DFT results

Ca2RhIrO6 (space group P21/c, #14) was studied in r2SCAN, where its cell volume per atom equals 11.4 Å³/atom.
Ni4Al3Si (space group Im-3m, #229) was studied in r2SCAN, where its cell volume per atom equals 11.4 Å³/atom.
Cu7FeV8O32 (space group Cm, #8) was studied in r2SCAN+U+rVV10, where its cell volume per atom equals 10.5 Å³/atom.
Within r2SCAN, B3 zinc oxide is found to have a cell volume per atom of 11.8 Å³/atom. In experiments on ZnO (P63mc), the volume is 11.90 Å³/atom (293 K, diffraction).
Within HSE06+D3, Sr3Ga2O6 (space group P21) is found to have a cell volume per atom of 17.2 Å³/atom.
Within r2SCAN, ZrVTc (space group Imma, #74) is found to have a cell volume per atom of 16.7 Å³/atom.
Within r2SCAN, Ta3Pd2 (space group I4/mmm, #139) is found to have a cell volume per atom of 16.7 Å³/atom.
Heusler CeCu2In was studied in r2SCAN, where its cell volume per atom equals 19.2 Å³/atom. Measurements on it find a volume of 19.57 Å³/atom (diffraction).
Ti2ON (space group P4/mmm, #123) was studied in r2SCAN, where its cell volume per atom equals 9.6 Å³/atom.
Y2V2O7 (space group I-4m2) was studied in PBEsol, where its cell volume per atom equals 11.3 Å³/atom.
Within r2SCAN+rVV10, Pb27Ti2MoO33 (space group P1, #1) is found to have a cell volume per atom of 18.1 Å³/atom.
Within r2SCAN+rVV10, LaIr2Ge2 (space group P4/nmm, #129) is found to have a cell volume per atom of 18.5 Å³/atom.
Li3Pd3Be2 (space group P4mm) was studied in r2SCAN, where its cell volume per atom equals 12.8 Å³/atom.
Within r2SCAN, MgHgTe2 (space group I-42d) is found to have a cell volume per atom of 34.6 Å³/atom.
Within r2SCAN, SrHfN2 (space group P4/nmm, #129) is found to have a cell volume per atom of 16.7 Å³/atom.
Within r2SCAN, Hf6CO2 (space group P-31m, #162) is found to have a cell volume per atom of 15.6 Å³/atom.
K2Ni3F8 (space group C2/m, #12) was studied in r2SCAN+U, where its cell volume per atom equals 14.8 Å³/atom.
ScGa(BO3)2 (space group R-3, #148) was studied in r2SCAN+rVV10, where its cell volume per atom equals 9.2 Å³/atom.
Within r2SCAN, Sr5Hg3 (space group I4/mcm, #140) is found to have a cell volume per atom of 37.3 Å³/atom.
Within r2SCAN, Zr2NiCu (space group P21/m, #11) is found to have a cell volume per atom of 17.0 Å³/atom.
LiSbS2 (space group R-3, #148) was studied in r2SCAN+rVV10, where its cell volume per atom equals 21.5 Å³/atom.
Within r2SCAN+rVV10, Na2CuSb (space group Cmcm, #63) is found to have a cell volume per atom of 23.9 Å³/atom.
Mn5Fe (space group C2/m) was studied in r2SCAN, where its cell volume per atom equals 13.4 Å³/atom.
inverse spinel zinc orthostannate (space group Imma, #74) was studied in HSE06, where its cell volume per atom equals 11.6 Å³/atom.
BiSbTe3 (space group R3m, #160) was studied in r2SCAN+rVV10, where its cell volume per atom equals 34.5 Å³/atom.
Zn4MnS5 (space group P3m1, #156) was studied in r2SCAN+rVV10, where its cell volume per atom equals 19.7 Å³/atom.
Within r2SCAN+rVV10, Fe3Ni3B2 (space group P21, #4) is found to have a cell volume per atom of 9.5 Å³/atom.
Zn(C2H7ON4)(PO4) (space group P21/c, #14) was studied in r2SCAN+rVV10, where its cell volume per atom equals 8.7 Å³/atom.
Within r2SCAN+rVV10, KTaCl6 (space group R-3) is found to have a cell volume per atom of 26.1 Å³/atom.
Within r2SCAN+rVV10, B35 CoSn is found to have a cell volume per atom of 16.5 Å³/atom.
YTe2 (space group P4/nmm, #129) was studied in r2SCAN+rVV10, where its cell volume per atom equals 28.9 Å³/atom.
ScTaRu2 (space group Fm-3m, #225) was studied in r2SCAN+rVV10, where its cell volume per atom equals 15.7 Å³/atom.